Computed values

When a two-dimensional crystal of WSe2 is calculated with HSE06@PBE, the IP is 5.3 eV.
We ran LDA (VWN) on cubic MnNaH3 [Pm-3m] ((111) plane strained biaxially by +1.5%) (remark: not the ground state) and found that its largest local spin magnetic moment μ_spin is 3.698 μB.
When BiYBa2O6 (Fm-3m) is measured, the volume is 15.73 Å³/atom (diffraction). When double perovskite BiYBa2O6 [Fm-3m] is calculated with LDA, the volume is 15 Å³/atom.
When cubic ordered SrTe0.75Se0.25 [Pm-3m] is calculated with PBEsol, the G_H is 23.14 GPa, the isotropic Young's modulus in the Voigt–Reuss–Hill (VRH) scheme is 57.54 GPa, the elastic stiffness coefficient c11 is 89.95 GPa, the elastic stiffness coefficient c12 is 11.12 GPa and the elastic stiffness coefficient c44 is 15.95 GPa.
We ran LDA on a two-dimensional crystal of GeBi2SeTe3 (remark: doubtful) and found that its IP is 6.0 eV.
As measured, Co0.5Pd0.5 (alloy, Fm-3m) has an ordered moment of 1.97 μB (for Co, magnetic diffuse neutron scattering). When hexagonal PdCo [P-6m2] is calculated with PBE, the density of states N(E) averaged over approximately E_F ± 0.2 eV is 1.070 states/eV per atom, the average band velocity magnitude at E_F is 3.226 10⁵ m/s, the spin polarization near E_F is -74.85 % and the largest local spin magnetic moment μ_spin is 1.921 μB.
We ran PBE0@PBE on a two-dimensional crystal of ordered In0.5Ga0.5S (lattice fixed to that of InGaSe2) (remark: doubtful) and found that its IP is 7.0 eV.
We ran PBEsol on tetragonal ordered LaGa0.5Al0.5O3 [P4/mmm] and found that its volume is 11 Å³/atom.
As measured, unstrained SiC (27-layer polytype, R3m) has a volume of 10.34 Å³/atom (diffraction). When 27R-SiC [R3m] (-1.6% uniaxial strain along [1-100]) is calculated with PBEsol, the volume is 10 Å³/atom.
When monoclinic ordered Hf0.25Zr0.25Ti0.5Si [Pm] is calculated with AM05 (remark: doubtful: the k-mesh, or the interpolation on it, may be too coarse), the density of states N(E) averaged over approximately E_F ± 0.2 eV is 0.291 states/eV per atom.
When orthorhombic ordered GaP0.8Sb0.2 [Imm2] is calculated with PET-MAD-S 1.6 (machine-learned potential), the formation energy per atom is -0.4 eV per atom.
When trigonal Zn3Cd2MgO6 [P3m1] is calculated with PBE, the formation energy per atom is -1.5 eV per atom.
When Mn2CoPtNi4 [Pmm2] is calculated with r2SCAN, the density of states N(E) averaged over approximately E_F ± 0.2 eV is 0.598 states/eV per atom, the spin polarization near E_F is -31.39 % and the largest local spin magnetic moment μ_spin is 3.640 μB.
We ran MACE-MPA-0 (machine-learned potential) on hexagonal Al3Ti4C6 [P63/mmc] and found that its volume is 11 Å³/atom.
When trigonal GeBi2Sb2Se7 [P-3m1] is calculated with r2SCAN+rVV10 (remark: doubtful: the gap is so narrow that the bands may be inverted), the electron effective mass is 0.14 m0.
When a sheet of GeSb2Se4 (+1% uniaxial strain in its plane, at right angles to a shortest lattice vector) is calculated with HSEsol (remark: doubtful: the step to a band edge, which was taken from another method's bands, may not hold here), the IP is 5.2 eV.
When Pb3C2Ge [Cmc21] is calculated with TPSS, the density of states N(E) averaged over approximately E_F ± 0.4 eV is 0.359 states/eV per atom.
When monoclinic GeSi2N4 [Pm] ((001) plane strained biaxially by +3%) is calculated with PBEsol, the distance from germanium to the furthest atom in its first coordination sphere is 1.857 angstrom and the lattice strain perpendicular to the (001) planes is -2.386 %.
When Mg5CdO6 [C2/m] (on the lattice of Mg5ZnO6) is calculated with PBE, the computed smallest direct gap is 3.146 eV.
We ran MACE-MPA-0 (machine-learned potential) on LaScO3 [P3m1] (remark: doubtful: the cell is unstable against strain in DFT) and found that its elastic stiffness coefficient c11 is 152.2 GPa, its elastic stiffness coefficient c12 is 132.9 GPa, its elastic stiffness coefficient c13 is 62.32 GPa, its elastic stiffness coefficient c33 is 118.0 GPa and its elastic stiffness coefficient c44 is 45.17 GPa.
We ran PET-OMat-S+D3(BJ) (machine-learned potential) on cubic Ti3PbO4H6 [Fm-3m] (under an applied pressure of 12 GPa) and found that its volume is 9 Å³/atom.
When unstrained PbS (Fm-3m) is measured, the volume is 25.91 Å³/atom (150 K, diffraction). We ran PET-OMat-S (machine-learned potential) on galena (PbS) ((001) plane strained biaxially by -1.5%) and found that its volume is 26 Å³/atom.
We ran MACE-MPA-0 (machine-learned potential) on monoclinic Sn2Ni5Ag [Pm] and found that its formation energy per atom is -0.1 eV per atom.
We ran LDA on tetragonal ordered Hf0.5Zr0.5O2 [P-4m2] (uniaxial [110] strain of -1.6%) and found that its volume is 11 Å³/atom.